orthorhombic Ni₄Zn₃Ge (space group #69); OFR2; electronic density of states near the Fermi level (within about 0.4 eV): 0.481 states/eV per atom
monoclinic CdZn₂Se₃ (space group #9), I_Se center (site 3 of 3), 1/18 substitution; DFT (LDA) (remark: doubtful: it includes the strain energy of another functional's geometry); substitutional energy: 1.27 eV
W2MoVTe8 (space group P3m1), neutral V-on-W antisite (site 1 of 2), 36-atom cell, from the pure elements; DFT-r2SCAN (remark: doubtful: it includes the strain energy of another functional's geometry); defect formation enthalpy ΔHf: -0.62 eV
tetragonal Pd₇SnP₂Te₂ (space group #139), As_Te center, 1/4 substitution; DFT-PBEsol (remark: doubtful: the average over energy may be far from the value at the Fermi level itself, and can even change the other way); electronic density of states near the Fermi level (within about 0.4 eV): 0.369 states/eV per atom
BeZnS2 (space group Pmc21); DFT-HSE06; mean atomic volume: 17.0 Å^3/atom
rhombohedral NaIn₂BiI₆ (space group #146), Na_In⁰ center (site 1 of 2), 30-atom host supercell; DSH; computed maximum gap around the Fermi energy: 3.135 eV; computed energy of the lowest unoccupied state relative to the highest occupied state: 3.135 eV
orthorhombic BaSr₂InGaSn₂ (space group #44); DFT-r2SCAN; lattice parameter along the a axis: 4.593 Å; cell length b: 5.045 Å; lattice parameter c: 20.61 Å; crystal density: 5.109 g/cm3; mean nearest-neighbour (NN) spacing: 3.056 Å; average distance d_avg from Ba to the 7 nearest atoms: 3.536 Å
tetragonal Rb₂TiCl₄Br₂ (space group #139), (100) face, 10.7 Å slab; DFT-PBEsol; surface energy σ: 0.09 J m⁻²
cubic Co (space group #225); SCAN; electronic density of states near the Fermi level (within about 0.4 eV): 0.627 states/eV per atom; spin polarization ratio near the Fermi energy: -60.15 %; maximum spin magnetic moment on a single atom: 1.849 Bohr magnetons [lab value: Co (cubic close-packed (fcc), nanocrystalline, Fm-3m): ordered moment = 1.8 μB (film, 21.6 nm, for Co, 300 K, SQUID magnetometry)]
InSeO3F (space group P-1), (001) surface, 19.6 Å film; DFT-PBEsol; valence band maximum below the vacuum level: 7.05 eV
Ti6AuAs2 (space group P-62m); PET-MAD-S 1.6 (machine-learned potential); elastic stiffness coefficient c44: 82.14 GPa; VRH Poisson's ratio: 0.289; vL (polycrystal): 5.772 km/s; speed of sound (shear waves, polycrystal): 3.144 km/s; Debye characteristic temperature from elastic data: 409.4 K
AsS (space group C2/m), Sb substituting for S, 1 in 24; optPBE-vdW; substitutional energy: 0.80 eV
pyrite-type ZnO₂, (001) face, 9.8 Å slab; HSE12; computed bandgap energy: 4.48 eV [lab value: ZnO2 (Pa-3): band gap = 4.6 eV (nanostructure, optical absorption)]
tetragonal AuGa₂Se₄ (space group #111); DFT-r2SCAN; electronic density of states near the Fermi level (within about 0.4 eV): 0.442 states/eV per atom
double perovskite Sr2AlTaO6 (space group Fm-3m); r2SCAN+rVV10; computed maximum gap around the Fermi energy: 4.183 eV; computed energy of the lowest unoccupied state relative to the highest occupied state: 4.183 eV
trigonal NbW₃S₅Te₃ (space group #156); r2SCAN+D3(BJ)-ATM+SOC; electronic density of states near the Fermi level (within about 0.4 eV): 0.271 states/eV per atom